Simulation summary

- CsCu3O2 (P-3m1): hybrid DFT (HSE06) theoretical lowest direct bandgap 2.97 eV, calculated density 4.37 g/cm³, formation energy ΔE_cp relative to the most competing phases -27 meV atom⁻¹
- HfGe2O6 (P-31m): hybrid DFT (HSE06) theoretical lowest direct bandgap 6.02 eV
- CsCuCrF6 (Imma): r2SCAN+rVV10 theoretical lowest direct bandgap 0.86 eV
- YAgTe2 (R-3m): hybrid DFT (HSE06) theoretical lowest direct bandgap 2.47 eV
- Mg2MnO3 (P-3m1): r2SCAN+U theoretical lowest direct bandgap 3.09 eV
- LiAlSe2 (I-42d): r2SCANh theoretical lowest direct bandgap 4.10 eV, calculated density 3.43 g/cm³, formation energy ΔE_cp relative to the most competing phases -104 meV atom⁻¹ [experimental value: LiAlSe2 (Pna21): band gap = 3.6 eV (powder, optical band gap)]
- CoO (P63mc): r2SCAN+U theoretical lowest direct bandgap 1.51 eV
- BaSiOS2 (P212121): hybrid DFT (HSE06) theoretical lowest direct bandgap 4.74 eV
- Cs6RbPdTe2 (C2): DFT (PBE) theoretical lowest direct bandgap 0.13 eV
- Gd3CHSe2 (P63/mmc): DFT (PBE) theoretical lowest direct bandgap 0.25 eV
- AlBO3 (Pbca): r2SCAN0 theoretical lowest direct bandgap 10.03 eV, calculated density 3.76 g/cm³, formation energy ΔE_cp relative to the most competing phases 38 meV atom⁻¹
- zircon-type LuPO4 (I41/amd): PBE0 theoretical lowest direct bandgap 8.75 eV, calculated density 6.47 g/cm³, formation energy ΔE_cp relative to the most competing phases -172 meV atom⁻¹ [experimental value: optical gap = 8.6 eV (host exciton creation energy), density = 6.53 g/cm³]
- CsGaSn2S6 (P1): hybrid DFT (HSE06) theoretical lowest direct bandgap 3.12 eV
- Lu2CdTiO6 (Pm): hybrid DFT (HSE06) theoretical lowest direct bandgap 4.49 eV
- CsPbBr3 (Cmcm): HSEsol theoretical lowest direct bandgap 3.49 eV, calculated density 4.72 g/cm³, formation energy ΔE_cp relative to the most competing phases 29 meV atom⁻¹ [experimental value: CsPbBr3 (orthorhombic, Pnma): density = 4.87 g/cm³ (300 K)]
- LiTlHgSe2 (I-4m2): DFT (r2SCAN) theoretical lowest direct bandgap 1.47 eV
- Cs2NaLuF6 (Fm-3m): hybrid DFT (HSE06) theoretical lowest direct bandgap 8.85 eV, calculated density 5.15 g/cm³, formation energy ΔE_cp relative to the most competing phases -24 meV atom⁻¹
- CsSnVSe4 (P21): hybrid DFT (HSE06) theoretical lowest direct bandgap 1.92 eV
- NaGeTaO5 (C2/c): DFT (r2SCAN) theoretical lowest direct bandgap 4.06 eV
- NiVF6 (R-3): hybrid DFT (HSE06) theoretical lowest direct bandgap 3.36 eV
- zircon ThGeO4: DFT (PBE) theoretical lowest direct bandgap 4.03 eV
- IrAsS (Pca21): hybrid DFT (HSE06) theoretical lowest direct bandgap 3.06 eV
- LiScGe2O6 (R3): hybrid DFT (HSE06) theoretical lowest direct bandgap 6.61 eV
- betaII-Li2ZnSiO4: hybrid DFT (HSE06) theoretical lowest direct bandgap 5.91 eV